First-principles data

Within GW (G0W0 from PBE), Mg4H2O5 [P-3m1, no. 164] is found to have a computed smallest direct gap of 6.947 eV.
Within hybrid DFT (HSE06), sinoite (disilicon dinitride oxide) ((010) biaxial strain, ε = -3%) is found to have a computed smallest direct gap of 6.951 eV.
Within DFT (PBE), Al2GaPAs2 [P3m1, no. 156] ([0001] axis strained uniaxially by +1.5%) is found to have a computed smallest direct gap of 1.180 eV.
Within DFT (PBE), a sheet of AuHO2 (-1.5% uniaxial strain along a shortest lattice vector) (remark: doubtful) is found to have a computed smallest direct gap of 1.973 eV.
GaBP2 [P3m1] was studied in GW (G0W0 from PBE), where its computed smallest direct gap equals 1.803 eV.
Within HSE06@PBE, silica [Cmce, no. 64] is found to have a computed smallest direct gap of 7.198 eV. When SiO2 (P42/mnm) is measured, the optical gap is 8.75 eV (single crystal, 290 K, optical absorption threshold).
Within PBEsol0, PbSn4STe4 [R3m, no. 160] is found to have a computed smallest direct gap of 0.872 eV.
Within TPSS, Th2S3-type titanium(III) oxide [Pnma, no. 62] (remark: doubtful: the gap is so narrow that the bands may be crossed or inverted) is found to have a computed smallest direct gap of 0.221 eV.
Within HSE06@PBE, hexagonal germania is found to have a computed smallest direct gap of 4.937 eV. When GeO2 (P3221) is measured, the band gap is 6.6 eV (hexagonal, quartz type).
Within PBE0@PBE, corundum-type In2O3 [R-3c] (+2.25% uniaxial strain along [11-20]) is found to have a computed smallest direct gap of 3.276 eV. Experiment gives unstrained In2O3 (cubic, Ia-3) a band gap of 2.8 eV.
GeSc2SeTe3 [Imm2, no. 44] was studied in DFT (r2SCAN), where its computed smallest direct gap equals 0.573 eV.
pyrochlore cadmium pyroantimonate (ε_biax = -3% in the (001) plane, all other strains zero) was studied in HSE06@PBE, where its computed smallest direct gap equals 2.419 eV.
Within B3LYP, hafnium titanate [P-4m2, no. 115] is found to have a computed smallest direct gap of 4.095 eV.
Within HSEsol, iron(II) fluoride [P42/mnm, no. 136] is found to have a computed smallest direct gap of 3.731 eV and a largest spin moment on one atom of 3.718 μB. In experiments on it, the ordered moment is 4.05 μB (rutile, powder, for Fe, neutron diffraction).
Ga2InN3 [P63mc, no. 186] ([11-20] axis strained uniaxially by +1%) was studied in HSE06@PBE, where its computed smallest direct gap equals 1.614 eV.
AlGa2InO6 [R3, no. 146] ([0001] axis strained uniaxially by +1.5%) was studied in DFT (r2SCAN), where its computed smallest direct gap equals 3.398 eV.
Within hybrid DFT (HSE06), a free-standing 2D crystal of Bi2O2ClBr is found to have a computed smallest direct gap of 3.658 eV.
Within GLLB-SC, Ti3HfO8 [C2/m, no. 12] (applied [001]–[010] shear of +3.6%) is found to have a computed smallest direct gap of 3.952 eV.
Within HSE06@PBE, ZrHfN2F2 [P-4m2, no. 115] ([110] axis strained uniaxially by +2%) is found to have a computed smallest direct gap of 5.142 eV.
Within GW (G0W0 from PBEsol), GeSiN2O [P21, no. 4] ((100) biaxial strain, ε = -0.75%) is found to have a computed smallest direct gap of 5.832 eV.
A free-standing 2D crystal of WSSe (biaxially strained in plane by -0.8%) was studied in GFN1-xTB (tight binding), where its computed smallest direct gap equals 2.240 eV.
AlInN2 [P3m1, no. 156] (+2% strain along the [0001] axis, no transverse cell relaxation) was studied in HSE06@PBE, where its computed smallest direct gap equals 1.716 eV. In experiments on Al0.5In0.5N (alloy, wurtzite, P63mc), the optical gap is 2.56 eV (film, sputtered on sapphire, degenerate n-type 10^20-10^21 cm-3, Burstein-Moss shifted).
Within HSE06@PBE, cubic PbZrO3 [Pm-3m] (started as Pmmm) is found to have a computed smallest direct gap of 3.496 eV.
Within DFT (PBEsol), mercuric sulfate [Pmn21, no. 31] (cell parameters taken from CdSO4) is found to have a computed smallest direct gap of 2.076 eV.